How well do first-principles methods describe BaCu(SeO3)2 (Pmn21)?

Volume: calculated: r2SCAN+U 15.84 Å³/atom; r2SCAN 15.82 Å³/atom | expt.: 15.73 Å³/atom (diffraction)